We ran r2SCAN on a CdIn<sub>4</sub>Sb<sub>4</sub>Se(11-20) slab (R3m, No. 160) and found that its surface energy σ is 0.41 J/m². When a Sc<sub>4</sub>SiTe<sub>3</sub>(10-1) slab (P2/c, No. 13) is calculated with r2SCAN (remark: on (10−1), next to Sc and Si), the dissociation barrier of adsorbed H<sub>2</sub> (r2SCAN) is 0.57 eV, the activation barrier E<sub>a</sub> for dissociative adsorption of H<sub>2</sub>(g) calculated with the r2SCAN functional is 0.359 eV, the final-state energy for H<sub>2</sub> dissociation onto adjacent sites (r2SCAN) is 0.29 eV and the transition-state (TS) energy for H<sub>2</sub> splitting at the r2SCAN level is 0.36 eV. When Y3InO6 (R-3) is calculated with r2SCAN, the ΔH<sub>f</sub> is -3.36 eV per atom. We ran r2SCAN on W<sub>2</sub>Al (P-3m1, No. 164) and found that its bulk modulus B<sub>0</sub> is 244 GPa. When Ag<sub>2</sub>TeO<sub>3</sub> (P2<sub>1</sub>/c, No. 14) is calculated with r2SCAN+rVV10, the average volume per atom is 14.7 Å^3/atom. As measured, it has a volume of 15.13 Å³/atom (diffraction). We ran r2SCANh on Ba7MgNb16O48 (Fmm2) and found that its magnetization M is 0.00 μB/atom. We ran r2SCAN on the (11-22) surface of CaZnSi (P-6m2) and found that its surface energy σ is 1.00 J/m². We ran r2SCAN+rVV10, against HSE06's band edges on the P<sub>Se</sub> defect in In<sub>2</sub>TeSe<sub>4</sub> (I4/m, No. 87) and found that its donor ionization energy is 1.47 eV, its acceptor level above the VBM is 0.60 eV and its deepest defect level measured from the nearest band edge is 0.60 eV.